When hexagonal CrTiP (P-62m) is calculated with PET-OMat-S (machine-learned potential), the average volume per atom is 12.8 A^3/atom. Measurements on it find a volume of 12.96 Å³/atom (diffraction). When KTlTiF6 (P3m1) is calculated with r2SCAN, the average volume per atom is 15.4 A^3/atom. We ran MACE-MPA-0 (machine-learned potential) on orthorhombic GeSi2O6 (C222) and found that its average volume per atom is 14.8 A^3/atom. We ran PBEsol on rhombohedral ZrLa4Si2O12 (R-3) and found that its average volume per atom is 11.6 A^3/atom. We ran Stillinger-Weber (force field) on Cd3Hg2Se5 (I-4m2) and found that its average volume per atom is 27.9 A^3/atom. When orthorhombic zirconium titanate (Pmmm) is calculated with PBE, the average volume per atom is 11.9 A^3/atom. When monoclinic Co4Ir (C2/m) is calculated with PET-OMat-S (machine-learned potential), the average volume per atom is 11.7 A^3/atom. When YBr3 (C2/m) is calculated with PBE+D3(BJ), the average volume per atom is 34.3 A^3/atom. We ran r2SCAN on cubic PbAg (Pm-3m) and found that its average volume per atom is 23.8 A^3/atom. When orthorhombic dicalcium stannate (Pbam) is calculated with MACE-MPA-0 (machine-learned potential), the average volume per atom is 13.5 A^3/atom. Experiment gives it a volume of 13.02 Å³/atom (diffraction). We ran PBEsol on orthorhombic Pt2GeSi (Pmn2_1) and found that its average volume per atom is 15.5 A^3/atom. When monoclinic Sn4Pb6Se3STe6 (C2) is calculated with PBEsol, the average volume per atom is 30.2 A^3/atom. When tetragonal iridium(IV) oxide (P4_2/mnm) is calculated with PBEsol, the average volume per atom is 10.6 A^3/atom. When it is measured, the volume is 10.68 Å³/atom (diffraction). We ran PBE on C14 Laves phase Au2K and found that its average volume per atom is 23.6 A^3/atom. Measurements on it find a volume of 22.34 Å³/atom (diffraction). We ran rigid-ion Morse (force field) on monoclinic Ti3GeO8 (P2) and found that its average volume per atom is 10.1 A^3/atom. We ran PBEsol on tetragonal CdNi2O4 (I4_1/a) and found that its average volume per atom is 10.8 A^3/atom.